Task: estimate the optB88-vdW result for Mn2ZnS3 (C2/m) (C2/m order) (remark: not the ground state; doubtful: it includes the strain energy of another functional's geometry).
Answer: formation energy -0.6 eV/atom

Task: estimate the HSE06 hybrid DFT result for Ga4Al2P3Sb3 (Pmm2) (remark: doubtful: the step to a band edge, which was taken from another method's bands, may not hold here).
Answer: computed smallest direct gap 0.969 eV

Q: What does DFT (PBE) give for YReOs2Si2 (Cmmm) (pressurized to 3 GPa)?
A: The longest distance from Os to its first shell of neighbours is 2.771 Å and the change in volume is -1.351 %.

Task: estimate the PET-MAD-S 1.6 (machine-learned potential) result for 4H-germanium (P63/mmc) (biaxial ε∥ = -3%, (10-10) plane).
Answer: lowest optical phonon at the zone centre (negative if imaginary) 48.34 cm⁻¹

Q: What does DFT (PBEsol) give for RuSi2 (Fm-3m) (lattice parameters set to CoSi2 values)?
A: The density of states at the Fermi level is 0.669 states/eV per atom, the elastic constant C11 is 346.2 GPa, the elastic constant C12 is 385.1 GPa and the elastic constant C44 is -37.23 GPa.

Task: estimate the DFT-LDA result for LuBiAl2O6 (P4/mmm).
Answer: lattice constant a 3.666 Å, lattice constant c 7.345 Å, density 8.980 g/cm³ and mean distance to the nearest neighbour 1.975 Å

Q: What does optB88-vdW give for Ca2ZrSnO6 (I4/m)?
A: The mean electron effective mass is 0.57 m_e.

Q: What does DFT (PBEsol) give for K2NiF4-type calcium orthogermanate?
A: The computed band gap is 3.2 eV.

Q: What does GFN1-xTB (tight binding) give for 2H-gallium arsenide ([1-100] axis strained uniaxially by -1.6%) (remark: without LO-TO splitting)?
A: The highest zone-center phonon frequency is 223 cm-1.
In the lab, GaAs (P63mc) shows a highest zone-centre phonon of 267 cm⁻¹ (nanostructure, Raman scattering at room temperature).

Q: What does PET-OMat-S+D3(BJ) (machine-learned potential) give for GeSi2O6 (C222) (pressurized to 6 GPa)?
A: The volume is 14 Å³/atom.

Task: estimate the r2SCAN meta-GGA result for ordered Hg0.75Zn0.25S0.5Se0.5 (Cm) (remark: doubtful).
Answer: lattice constant a 15.50 Å

Q: What does r2SCAN meta-GGA give for HfZr2N3 (P-3m1) ([11-20] axis strained uniaxially by +2.4%)?
A: The lattice constant a is 3.230 Å, the lattice constant c is 15.73 Å, the density is 9.285 g/cm³, the mean distance to the nearest neighbour is 2.259 Å, the shortest distance from Hf to its first shell of neighbours is 2.230 Å and the longest distance from Hf to its first shell of neighbours is 2.265 Å.